* hexagonal ScHfZr₆ [P6̄m2, no. 187], W_Zr center (site 1 of 2), substitution level 1/18: r²SCAN DOS within ~0.4 eV of EF 0.915 states/eV per atom
* monoclinic In₇N₃P₃As [Cm, no. 8]: OFR2 (remark: doubtful: it includes the strain energy of another functional's geometry) enthalpy of formation -0.14 eV per atom
* tetragonal Ba₂Zn₄In₃Sn [P4̄m2, no. 115]: HSE06 DOS within ~0.4 eV of EF 0.356 states/eV per atom
* CoCu3Al5 [I-4m2], (100) surface, 4.0 Å film: GGA-PBEsol mean nearest-neighbour (NN) spacing 2.400 Å, distance between the top and bottom atomic planes of the slab 3.294 Å, minimum nearest-neighbour distance 2.288 Å
* TaPt, film, in (110) orientation,, t_film ≈ 9 Å, surface ∥ parent {11-22}_hex, Pd replacing the outermost Pt: HSE12 computed bandgap 0.00 eV
* zeta-V₄C₃, (101̄1) surface, 10.0 Å thick: r²SCAN DOS within ~0.2 eV of EF 0.535 states/eV per atom
* tetragonal MnCu₂Ga [P4/mmm, no. 123]: r²SCAN unit-cell edge length a 3.691 Å, c 3.765 Å
* beta-tridymite silicon dioxide [P6₃/mmc, no. 194]: rigid-ion Morse (force field) average volume per atom 17.0 Å3/atom; vs experiment: volume 15.23 Å³/atom (diffraction)
* orthorhombic W₄MoSi₁₀ [Immm, no. 71], neutral V_W center (site 1 of 2), pure-element reservoirs, 30-atom supercell: MACE-MPA-0 (machine-learned potential) defect formation energy 3.06 eV
* tetragonal Au₄Ag₄Sn [I4/mmm, no. 139], (110) surface, 12.6 Å thick: HSE06 (remark: doubtful: it includes the strain energy of another functional's geometry) surface energy per unit area 0.97 J m⁻²
* Hf₃ZrS₈, Te_S center (next to 2 Hf and 1 Zr) in a sheet, substitution level 1/24: HSE06 ionization potential (IP) 6.77 eV
* tetragonal silicon disulfide: r²SCAN0 computed largest Eg near the Fermi energy 5.130 eV, computed gap between the highest occupied and lowest unoccupied levels 5.130 eV
* monoclinic Pb₄SnSSe₄ [C2/m, no. 12], (110) surface, 8.1 Å thick: r²SCAN+SOC (remark: doubtful: it includes the strain energy of another functional's geometry) surface energy per unit area 0.33 J m⁻²
* orthorhombic Pd₅Ni₄ [Immm, no. 71], (010) surface, 8.0 Å thick: r²SCAN WF 4.40 eV
* tetragonal MgZr₂Sn [I4/mmm, no. 139]: GGA-PBEsol DOS within ~0.4 eV of EF 0.680 states/eV per atom
* CoGaSn [F-43m]: revTPSS DOS within ~0.4 eV of EF 0.692 states/eV per atom